First-principles data

tetragonal Ru<sub>3</sub>Zn in P4/mmm | DFT-HSE06 | calculated electronic band gap: 0.0 eV
monoclinic MgAl<sub>2</sub>F<sub>8</sub> in C2/m | DD-RSH-CAM | calculated electronic band gap: 14.6 eV
ZrHfGa6 in P4/mmm | MS2 | calculated electronic band gap: 0.0 eV
monoclinic HfSeHI in Cm | DFT-r2SCAN | calculated electronic band gap: 2.1 eV
ordered In0.25Ga0.25Al0.5N in R3m, -3.6% biaxial strain in the (0001) plane, other dimensions held | optB88-vdW | calculated electronic band gap: 1.2 eV
tetragonal ZnCN<sub>2</sub> in I-42d | DD-r²SCANH | calculated electronic band gap: 6.1 eV; vs experimental value: band gap 4.32 eV (indirect gap)
tetragonal Ga<sub>2</sub>Te<sub>5</sub> in I4/m | DFT-HSE06 | calculated electronic band gap: 1.6 eV; vs experimental value: Ga2Te5 (I4/m): smallest direct gap 1.36 eV (film, optical absorption corrected for scattering)
tetragonal CaTaIr in P4/nmm, using the CaHfIr cell parameters | DFT-HSE06 | calculated electronic band gap: 0.0 eV
triclinic CuSnF<sub>6</sub> in P-1, uniaxial strain ε = -4.5% along [010] | MN15 | calculated electronic band gap: 6.7 eV
monoclinic HfSnSe<sub>4</sub> in Cm | PBEsol0 | calculated electronic band gap: 1.7 eV
hexagonal Y<sub>3</sub>NiCu<sub>2</sub>Al<sub>3</sub> in P-62m | DFT-r2SCAN | calculated electronic band gap: 0.0 eV
trigonal ZrSi<sub>2</sub>O<sub>6</sub> in P-31m | revPBE0 | calculated electronic band gap: 6.3 eV
tetragonal MgAlGaSnAs<sub>4</sub> in I-4, under an applied pressure of 1 GPa | PBEsol+D3(BJ) | calculated electronic band gap: 0.9 eV
orthorhombic Sc<sub>3</sub>Ir<sub>3</sub>Co<sub>3</sub>Al<sub>2</sub>In in Imm2 | DFT-r2SCAN | calculated electronic band gap: 0.0 eV
KAlSeTe in I212121 | DD-r²SCANH | calculated electronic band gap: 4.2 eV
tetragonal CuPd<sub>3</sub> in I4/mmm | DFT-HSE06 | calculated electronic band gap: 0.0 eV
B2 RuAl, -1% isotropic strain within the (110) plane | vdW-DF-cx | calculated electronic band gap: 0.0 eV; vs experimental value: unstrained RuAl (Pm-3m): band gap 0 eV (metallic, no gap)
kotulskite (PdTe) in P63/mmc, +1.2% uniaxial strain along [1-100] | DFT-PBEsol | calculated electronic band gap: 0.0 eV; vs experimental value: unstrained PdTe (P63/mmc): band gap 0 eV (a metal, no gap)
tetragonal Cu<sub>3</sub>Al<sub>2</sub> in I4/mmm | DFT-HSE06 | calculated electronic band gap: 0.0 eV; vs experimental value: Cu3Al2 (δ): band gap 0 eV (metallic, no gap)
orthorhombic SrHfO<sub>3</sub> in Cmcm, +3% isotropic strain within the (010) plane | optPBE-vdW | calculated electronic band gap: 3.7 eV; vs experimental value: unstrained SrHfO3 (cubic perovskite, Pm-3m): band gap 6.1 eV
MgV4InN2 in P-6m2 | MS-B86bl | calculated electronic band gap: 0.0 eV
tetragonal LaPd<sub>3</sub>Si in P4mm | revTPSS | calculated electronic band gap: 0.0 eV
KMgCuS2 in P2/c, at 3 GPa | DFT-HSE06 | calculated electronic band gap: 3.3 eV
rhombohedral Pb<sub>5</sub>S<sub>3</sub>Se<sub>2</sub> in R-3m, uniaxial strain ε = -3% along [0001] | CAM-B3LYP | calculated electronic band gap: 2.9 eV
TeSe2 in R-3m, +1.5% uniaxial strain along [1-100] | HSE06+D3 | calculated electronic band gap: 0.4 eV
tetragonal Mg<sub>2</sub>Pd in I4/mmm | DFT-HSE06 | calculated electronic band gap: 0.0 eV
černýite (Cu<sub>2</sub>CdSnS<sub>4</sub>) | revPBE0 | calculated electronic band gap: 1.9 eV; vs experimental value: band gap 1.37 eV
ScAgOSe in P4/nmm | DFT-HSE06 | calculated electronic band gap: 1.9 eV
MgZn2In2Se6 in P1, -2% biaxial strain in the (100) plane | DFT-HSE06 | calculated electronic band gap: 1.9 eV
rhombohedral KTaO<sub>3</sub> in R-3 | WC | calculated electronic band gap: 4.6 eV; vs experimental value: KTaO3 (Pm-3m): band gap 3.5 eV (powder, diffuse reflectance)
orthorhombic Mg<sub>2</sub>Cd<sub>3</sub>S<sub>5</sub> in Imm2 | DFT-HSE06 | calculated electronic band gap: 2.8 eV
hexagonal Sc<sub>3</sub>CoAl<sub>3</sub>Sn<sub>2</sub> in P-62m | PBEsol+DMFT | calculated electronic band gap: 0.0 eV